DFT results

[DFT-HSE06] cation-ordered rock salt Li₃NbO₄, Sr_Nb center, sublattice concentration 1/4: calculated gap between filled and empty levels = 2.830 eV, net spin moment of the cell = 3 μB, largest spin moment on one atom = 0.792 μB
[DFT-PBEsol] YZr₂Ga₉ (P4/mmm, tetragonal), neutral Cᵢ center, relative to the pure elements, supercell of 24 atoms: formation energy = 2.04 eV
[DFT-PBEsol] InGaB₂N₄ (I4̄2m, tetragonal), neutral Ga_B center, 72-atom host supercell (remark: doubtful: the cell isn't fully relaxed): calculated widest gap near the Fermi level = 1.903 eV, calculated gap between filled and empty levels = 1.903 eV
[r2SCAN+D3(BJ)] (0 1 0) ScNbO₄ surface (C2/c, monoclinic), slab thickness = 10.5 Å (remark: doubtful: the cells may differ in a second way, such as a distortion that only some of them made, so their differences needn't come from the stated change): electron affinity = 3.14 eV
[PBEsol+DMFT] TiMnRuSi (F4̄3m, cubic): largest lasting moment of a d shell in the paramagnet = 0.804 μB, largest instantaneous moment of a d shell = 2.018 μB
[DFT-HSE06] SnSSe (F4̄3m, cubic): calculated band gap = 1.48 eV [measured: SnSSe (alloy, P-3m1): band gap 1.59 eV (nanostructure, diffuse reflectance)]
[DFT-PBEsol] V₆PtAl (Pm3̄, cubic), neutral Cᵢ center, relative to the pure elements, supercell of 32 atoms: formation energy = 1.08 eV
[MS-B86bl] HfTi3N4 (I4/mmm), neutral N vacancy (next to 2 Hf and 4 Ti), 32-atom cell, from the pure elements (remark: doubtful: it includes the strain energy of another functional's geometry): formation energy = 2.68 eV